With HSE06, we obtain for AgAuF4 (space group P4/mcc) a V/N of 16.7 Å³ per atom. As measured, AgAuF4 (I4/mcm) has a volume of 15.12 Å³/atom (diffraction).